DFT results

crystal & space group & case & functional & remark & top zone-centre optical mode [cm⁻¹] & observed \\
\hline
monoclinic CdZnBe$_{2}$Te$_{4}$ & #7 & - & SevenNet-0 (machine-learned potential) & without LO-TO splitting & 426 & - \\
rhombohedral SnPb$_{4}$STe$_{4}$ & #166 & - & hybrid DFT (HSE06) & without LO-TO splitting & 186 & - \\
monoclinic Pb$_{4}$PtPd$_{3}$ & #6 & - & PET-MAD-S 1.6 (machine-learned potential) & without LO-TO splitting & 140 & - \\
trigonal BiMgRbBr$_{6}$ & #149 & with the lattice vectors of CsMgBiBr$_{6}$ & DFT (r2SCAN) & without LO-TO splitting & 229 & - \\
rhombohedral PbSc$_{2}$S$_{4}$ & #166 & - & DFT (LDA) & without LO-TO splitting & 319 & - \\
wurtzite InN & P63mc & -2.4% uniaxial strain along [11-20] & AM05 & doubtful: the result may have an error that comes from the set-up or the analysis; without LO-TO splitting & 562 & InN (F-43m): highest zone-centre phonon = 457 cm⁻¹ (film, Raman scattering) \\
ScSnTe3 & P-31m & - & HSE06+D3(BJ) & without LO-TO splitting & 256 & - \\
tetragonal CuBiSeO & #129 & +1.5% isotropic strain within the (001) plane & DFT (PBEsol) & without LO-TO splitting & 397 & - \\